As measured, MgSiO3 (orthorhombic distorted perovskite, Pnma) has a bulk modulus of 251 GPa (single crystal, 300 K, single-crystal XRD in DAC). With rigid-ion Morse (force field), we obtain for LiNbO3-type MgSiO$_{3}$ a bulk modulus B of 208 GPa.
With revTPSS, we obtain for As substituting for Si in FeSi-type RuSi (P213) (1 in 16) (remark: doubtful: it includes the strain energy of another functional's geometry) a substitution energy of 1.45 eV.
Calculations on a (10$\bar{1}$0) slab of wurtzite BN (4.4 Å thick) with PET-OMat-S (machine-learned potential) yield a surface energy of -0.39 J/m².
Calculations on Sr8H8Br7Cl (C2/m) (middle pair) with r2SCAN yield an energy of the pair relative to the two isolated defects of -0.008 eV.
Calculations on Cs$_{4}$Tl$_{3}$InI$_{8}$ (P$\bar{3}$m1, #164) with PBE yield an enthalpy of formation of -1.17 eV per atom.
With PBE, we obtain for Cu substituting for Hg in Cd2HgZnSe4 (P1) (1 in 4) (remark: doubtful) a M$_{tot}$ per cell of 0.444 Bohr magnetons and a maximum atom-resolved spin moment of 0.119 Bohr magnetons.
With PBEsol, we obtain for the (100) surface of LiCuS2 (Pnnm) (8.8 Å film) an ionization energy of 5.79 eV.
With PBEsol, we obtain for a (11$\bar{2}$0) slab of Ga$_{3}$AlPAs$_{3}$ (R3m, #160) (9.9 Å thick) an average nearest-neighbor distance of 2.401 Å, a film thickness t from the outermost nuclear positions of 8.536 Å and a separation of the closest pair of atoms of 2.316 Å.